corundum-type In2O3 in No. 167, (0001)-oriented surface, film 9.7 angstroms in thickness | AM05 | ionization potential (IP) 6.52 eV [experiment: In2O3 (Ia-3): ionisation energy = 8.15 eV]
NbP in No. 109 | r2SCAN+rVV10 (remark: doubtful: it includes the strain energy of another functional's geometry) | E_form -1.08 eV atom⁻¹
gamma-Ge3N4 in No. 227, substitutional C on the N site, doped with 12.5% carbon | PBEsol | lattice constant a 8.283 Å | mean distance between the dopant and its 4 nearest neighbours 1.988 Å | atomic volume change ΔΩ/Ω0 1.879 %
wurtzite ZnTe, (10-10)-oriented surface, film 7.5 angstroms in thickness | HSE06@PBE | CBM depth below vacuum 3.21 eV [experiment: ZnTe (F-43m): electron affinity = 3.53 eV]
ordered Mg0.25Zn0.75O in No. 38 | PBE | lattice constant a 3.294 Å | b 7.928 Å | c-axis lattice parameter 7.902 Å
NbN, thin film exposing the (10-10) face, thickness ~10 Å, Ta replacing the outermost Nb atoms | PBEsol | work function 4.16 eV
Au2CuSn3 in P-3m1, (10-10) surface, 7.4 Å film | PBEsol | work function 4.28 eV
Cs3BrI2 in No. 65, (100)-oriented surface, film 9.4 angstroms in thickness | PBE+D3(BJ) (remark: doubtful: it includes the strain energy of another functional's geometry) | E_surf 0.23 J m-2
Hf3S3Te2Se, sheet | CHGNet 0.3.0 (machine-learned potential) | mean 2D Young's modulus 28.03 N/m
HfSSe in P3m1, sheet, 2 layers | PBE+D3(BJ) | calculated Eg 0.64 eV
WNbO4 in Cmmm | optB88-vdW | density of electronic states g(E) within roughly 0.2 eV on either side of the Fermi level 0.477 states/eV per atom
rock-salt ScS in Fm-3m, (110) surface, 7.3 Å film | r2SCAN (remark: doubtful: it includes the strain energy of another functional's geometry) | E_surf 1.10 J m-2